At the r²SCAN level, Zn2TiWN4 (P63/mmc, no. 194) shows a mean atomic volume of 10.5 Å^3/atom.
According to r²SCAN, platinum(III) oxide (Cccm, no. 66) has a mean atomic volume of 12.9 Å^3/atom.
At the r2SCAN+U level, La2VO5 (P-1, no. 2) shows a mean atomic volume of 15.4 Å^3/atom.
Experimentally, BaZrO3 (Pm-3m) has a volume of 14.73 Å³/atom (diffraction). According to r²SCAN, BaZrO3 (I4/mcm) has a mean atomic volume of 14.9 Å^3/atom.
At the r2SCAN+U level, LaRu3V2O14 (C2, no. 5) shows a mean atomic volume of 12.5 Å^3/atom.
At the HSE06 level, ordered Cs0.75Li0.25Ge (Pnma, no. 62) shows a mean atomic volume of 35.9 Å^3/atom.
At the r²SCAN level, CaAg2WS4 (Pma2, no. 28) shows a mean atomic volume of 24.4 Å^3/atom.
At the r2SCAN+U level, Ti2RuO5 (P21/c, no. 14) shows a mean atomic volume of 10.6 Å^3/atom.
According to r2SCAN+U, LaCo2AlO5 (P1, no. 1) has a mean atomic volume of 10.5 Å^3/atom.
At the r2SCAN+rVV10 level, Ca3IrO5 (Pnnm, no. 58) shows a mean atomic volume of 12.5 Å^3/atom.
At the r²SCAN level, CaZnHf2N4 (P2/m, no. 10) shows a mean atomic volume of 12.6 Å^3/atom.
According to r2SCAN+rVV10, CrIr2O7 (P4/nmm) has a mean atomic volume of 12.0 Å^3/atom.
At the r2SCAN+rVV10 level, Bi3GaTe6 (C2/m) shows a mean atomic volume of 35.0 Å^3/atom.
At the r2SCAN+rVV10 level, ordered BiSb1.5P1.5 (P-1, no. 2) shows a mean atomic volume of 28.5 Å^3/atom.
At the PBEsol level, Ca6La4Fe4Nb4As3PN12S2 (Amm2, no. 38) shows a mean atomic volume of 15.7 Å^3/atom.
At the r2SCAN+U level, GaMoO3 (P63/mmc, no. 194) shows a mean atomic volume of 11.2 Å^3/atom.